## Li$_2$Au$_2$SeS (No. 12), 2 + 2 superlattice
PET-OMAD-S (machine-learned potential) results
atomic volume: 23.1 A^3/atom

## RbScS$_2$ (rubidium scandium sulfide) (No. 160)
r2SCAN results
atomic volume: 24.4 A^3/atom
measured: RbScS2 (R-3m): volume 23.98 Å³/atom (293 K, diffraction)

## ScInTe$_2$ (scandium indium telluride) (No. 164), 1 + 1 superlattice
SCAN results
atomic volume: 31.5 A^3/atom

## Pd2Pt2NiCu3 (P4mm), 1 + 1 superlattice
r2SCAN results
atomic volume: 13.3 A^3/atom

## AlAg intermetallic (No. 187), 3 + 3 superlattice
LDA results
atomic volume: 16.0 A^3/atom
measured: AlAg (R-3m): volume 17.18 Å³/atom (diffraction)

## CoCuF$_4$ (cobalt copper fluoride) (No. 113), 2 + 2 superlattice
PET-OMat-S (machine-learned potential) results
atomic volume: 11.8 A^3/atom

## Ba$_2$Ir$_3$Pt intermetallic (No. 166)
SevenNet-0 (machine-learned potential) results
atomic volume: 21.0 A^3/atom

## Cu3KCsRbP2 (R3m, no. 160), m/n superlattice, m = 1, n = 1
r2SCAN results
atomic volume: 26.1 A^3/atom

## VCr2 (Fd-3m)
LDA results
atomic volume: 11.8 A^3/atom

## LuNbCo$_4$ intermetallic (No. 216)
PBEsol results
atomic volume: 12.9 A^3/atom

## Pb$_2$CdHgS$_3$Se (No. 160), 1 + 1 superlattice
MACE-MPA-0 (machine-learned potential) results
atomic volume: 24.6 A^3/atom

## rocksalt lead(II) selenide
PET-MAD-S 1.6 (machine-learned potential) results
atomic volume: 29.6 A^3/atom
measured: volume 28.71 Å³/atom (diffraction)

## AuCuCoSn intermetallic (No. 47)
HISS results
atomic volume: 14.6 A^3/atom

## Nb$_2$Ir$_3$Ru$_3$ intermetallic (No. 187), 1 + 1 superlattice
PBEsol results
atomic volume: 14.4 A^3/atom

## HfFeZn$_2$Ag$_2$ intermetallic (No. 44), 1 + 1 superlattice
HISS results
atomic volume: 16.7 A^3/atom

## LaYScGaC (No. 47), 1 + 1 superlattice
PET-OMAD-S (machine-learned potential) results
atomic volume: 22.3 A^3/atom

## germanium diselenide (GeSe$_2$) (No. 122)
r2SCAN results
atomic volume: 28.1 A^3/atom

## Sc$_3$InSe$_6$ (scandium indium selenide) (No. 146)
HSE06 results
atomic volume: 24.6 A^3/atom

## AgAuGa2S4 (I-4), 1 + 1 superlattice
PET-MAD-S 1.6 (machine-learned potential) results
atomic volume: 21.3 A^3/atom

## Ti2Ir2SiGe (P-6m2)
MS-PBEl results
atomic volume: 14.6 A^3/atom

## MgAlY$_6$C$_2$ (magnesium aluminum yttrium carbide) (No. 123), 2 + 2 superlattice
r2SCAN results
atomic volume: 24.1 A^3/atom

## ZrTiO4 (Pmma), 2 + 2 superlattice
CHGNet 0.3.0 (machine-learned potential) results
atomic volume: 13.3 A^3/atom

## SnPbTe$_2$ (tin lead telluride) (No. 129), 2 + 2 superlattice
SevenNet-0 (machine-learned potential) results
atomic volume: 34.2 A^3/atom

## Ba$_2$AgIrS$_4$ (barium silver iridium sulfide) (No. 38), 2 + 2 superlattice
LDA results
atomic volume: 24.1 A^3/atom

## Sc$_2$RuLi intermetallic (No. 225)
HSE06 results
atomic volume: 17.2 A^3/atom

## LuScMn$_2$Ru$_2$Ge$_4$ (No. 21)
PBEsol results
atomic volume: 16.2 A^3/atom

## HfZr$_6$In intermetallic (No. 187)
PBEsol results
atomic volume: 22.0 A^3/atom

## ZrTiGe (P4/nmm)
PET-OMAD-S (machine-learned potential) results
atomic volume: 17.7 A^3/atom

## Ru$_2$NiAl intermetallic (No. 225)
SevenNet-0 (machine-learned potential) results
atomic volume: 13.2 A^3/atom

## AgAu (P4/nmm), 4 + 4 superlattice
PBEsol results
atomic volume: 16.9 A^3/atom

## Y4Ru2Zn2BC (P4/mmm), 1 + 1 superlattice
MACE-MPA-0 (machine-learned potential) results
atomic volume: 19.9 A^3/atom

## MgCdTeSe (Cm), 2 + 2 superlattice
PBEsol results
atomic volume: 24.0 A^3/atom